formula; space group; case; functional; remark; theoretical VBM–CBM gap [eV]; measured
trigonal manganese zinc sulfide (MnZn4S5); P3m1; -; r²SCAN; -; 1.29; -
rhombohedral LiSbS2; R-3m; +2% uniaxial strain along [11-20]; GGA-PBEsol; -; 0.82; -
orthorhombic MgCd3S2Se2; Amm2; -2.4% biaxial strain in the (010) plane; r²SCAN; -; 1.65; -
Zr2CN; R-3m; -2.25% uniaxial strain along [11-20]; LDA; -; 0.00; -
cubic Ge3N4; I-43d; -; HSE06@PBE; -; 3.32; -
TaTiSi4; Amm2; on the lattice of ZrTiSi4; GGA-PBEsol; -; 0.00; -
LaOBiS2; -; sheet, +1% biaxial strain in its plane; GGA-PBEsol; -; 0.84; -
monoclinic niobium tungsten ruthenium oxide (NbWRu2O8); P2/m; +1.6% biaxial strain in the (100) plane; GGA-PBE; -; 0.00; -
tin sulfide (SnS2); -; atomically thin sheet; HSE06@PBE; -; 2.35; -
HfSnO4; Cmmm; +1% uniaxial strain along [001]; LDA; -; 1.96; -
RbC8; P6/mmm; +3% biaxial strain in the (0001) plane, other dimensions held; r2SCAN+D3(BJ); -; 0.00; unstrained RbC8 (Fddd): band gap = 0 eV (a metal, no gap)
LuScTa2O8; P2; -; r2SCANh; -; 5.58; -
cubic SrTiO3; Pm-3m; at 4.5 GPa; HSE06; -; 3.39; SrTiO3 (Pm-3m) at ambient pressure: band gap = 3.2 eV (298 K)
cubic tin oxide (SnO); Fm-3m; on the lattice of NiO; GGA-PBEsol; -; 0.00; unstrained SnO (P4/nmm): band gap = 0.7 eV
lead bismuth telluride (PbBi2Te4); -; atomically thin sheet; HSE06@PBE; -; 1.32; -
In3GaTe2Se2; -; sheet, +2% uniaxial strain in its plane, at right angles to a shortest lattice vector; LDA; -; 1.15; -
rhombohedral GeSiC2; R3m; -1% biaxial strain in the (11-20) plane; PBE0@PBE; -; 2.80; -
trigonal Ti3Mo3CN5; P3m1; -; LDA; -; 0.00; -
calcite-type GaBO3; R-3c; -; GGA-PBEsol; -; 4.16; -
tetragonal manganese nickel nitride (Mn3NiN); P4/mmm; -0.5% uniaxial strain along [110]; GGA-PBE; -; 0.00; -
Mg5Zn3S8; R3m; -; GGA-PBEsol; -; 0.94; -
trigonal Hf5S2Se8; P-3m1; P-3m1 order with 20% unlike pairs; HSE06@PBE; -; 1.03; HfS0.4Se1.6 (alloy, CdI2-type layered hexagonal, P-3m1): band gap = 1.35 eV (300 K, optical absorption)
As2Se3; -; atomically thin sheet, +1.6% biaxial strain in its plane; HSE06@PBE; -; 2.27; -
SnSi4C5; R3m; at 9 GPa; GFN1-xTB (tight binding); -; 1.94; -
nickel oxide (NiO); -; atomically thin sheet, +1% biaxial strain in its plane; HSE06; doubtful: the run may have ended in a false, metastable or unconverged electronic or spin state; 0.00; -
cubic barium calcium hafnium oxide (BaCaHf2O6); Fm-3m; -; r²SCAN; -; 4.01; -
rocksalt LaP; Fm-3m; -2.4% biaxial strain in the (001) plane; PBE0; -; 0.00; -
BiSb3Se6; -; atomically thin sheet, +2.25% biaxial strain in its plane; revPBE; -; 0.43; -
rhombohedral GeSi5N8; R-3m; +1.6% biaxial strain in the (0001) plane; HSE06@PBE; -; 3.36; -
SiSn; Imm2; -; B3LYP; -; 0.72; -
B2CS; R3m; at 1.5 GPa; HSE06@PBE; -; 1.85; -
monoclinic copper zinc sulfide (CuZnS2); C2/m; -; WC; -; 0.00; -